HSE06 predicts that the Mg_Hf-Sr_Hf complex in polar orthorhombic hafnium oxide (space group Pca21) (remark: the host may rearrange around Mg_Hf–Sr_Hf(-2)) has an Eb (Mg_Hf^-2 + Sr_Hf^0 ⇌ (Mg_Hf-Sr_Hf)^-2, isolated defects minus complex) of 1.23 eV.
As measured, Cd2EuP2 (P-3m1) has a saturation moment per atom of 1.38 μB (trigonal CaAl2Si2-type, 1.8 K, magnetometry). r2SCAN gives Cd2EuP2 (space group P-3m1) a net magnetic moment μ of 1.4 Bohr magnetons per atom.